DFT results

## TaAsBr (R3m), sheet, 4 layers
PBE+D3(BJ) results
remark: doubtful
work function φ: 3.86 eV

## 4H-NbSe2, sheet, layer number N = 1
r²SCAN results
work function φ: 5.64 eV
lab value: NbSe2 (P63/mmc): work function 5.9 eV

## tetragonal BaSrCa8(110) (P4/m), 18.6 Å thick film
GGA-PBEsol results
work function φ: 2.76 eV

## TiIrO4 (Cmmm), (010) surface, 6.5 Å film
revPBE results
work function φ: 5.95 eV

## ZrBeSi (P63/mmc), (11-20) surface, 3.7 Å film
GGA-PBEsol results
work function φ: 4.26 eV

## cubic LiMg2Ag(110) (Fm-3m), 7.1 Å thick film
GGA-PBE results
work function φ: 3.76 eV

## orthorhombic MgCuAl2(001) (Cmcm), 14.1 Å thick film
r²SCAN results
work function φ: 4.34 eV

## monoclinic Ge5C3(010) (Cm), 8.4 Å thick film
rev-vdW-DF2 results
work function φ: 4.49 eV

## TaP (P-6m2), (11-20) surface, 10.0 Å film
GGA-PBEsol results
work function φ: 3.94 eV

## Ru2IrCo (I4/mmm), (100) surface, 3.7 Å film
GGA-PBE results
work function φ: 5.00 eV

## PtNiGe2 (P21/m), (010) surface, 7.2 Å film
GGA-PBEsol results
work function φ: 4.76 eV

## trigonal TaNbN(11-20) (P3m1), 6.2 Å thick film
PW91 results
work function φ: 3.10 eV

## AuCu3-type YSn3(111) (Pm-3m), 13.4 Å thick film
GGA-PBEsol results
work function φ: 3.96 eV

## trigonal TiSi3C4(11-20) (P3m1), 4.7 Å thick film
GGA-PBEsol results
work function φ: 4.65 eV

## Si3C2Ge (I-4m2), (100) surface, 4.9 Å film
revPBE+D3(BJ) results
work function φ: 4.79 eV

## orthorhombic Fe2CoCu(110) (Pmmm), 8.3 Å thick film
GGA-PBE results
work function φ: 4.83 eV

## PtNiSi2, (110) film, t ≈ 9 Å, outermost Ni atoms replaced with Ir
DFT-LDA results
work function φ: 5.25 eV

## WTe2, Bi substituting for W in a sheet, under -0.75% of biaxial strain in its plane, 25% Bi
revPBE results
work function φ: 4.28 eV

## rhombohedral Zr2CN(11-20) (R-3m), 4.9 Å thick film
r²SCAN results
work function φ: 3.24 eV

## Hf4Se3STe4, sheet
GGA-PBE results
work function φ: 4.70 eV

## HfZrTiSe6 (R3), sheet, 2 layers
RPBE results
remark: doubtful
work function φ: 5.20 eV

## orthorhombic Al2InGaTe3Se(010) (Immm), 5.8 Å thick film
DFT-LDA results
work function φ: 4.42 eV

## GeSb2Te4, substitutional lead on the antimony site (site 2 of 2) in a sheet, 12.5% Pb substitution
HSE results
remark: doubtful
work function φ: 5.02 eV

## WMoTe2S2, sheet
GGA-PBE results
work function φ: 4.84 eV